Crystal  Space group  System  Method  Atomic volume [A^3/atom]  expt.
MnCoAl2  P4/mmm  +1.2% biaxial strain in the (110) plane  MACE-MPA-0 (machine-learned potential)  12  -
RbOs2O6  Fd-3m  -1.5% uniaxial strain along [001]  PBEsol  14  unstrained RbOs2O6 (Fd-3m): volume 14.37 Å³/atom (300 K, diffraction)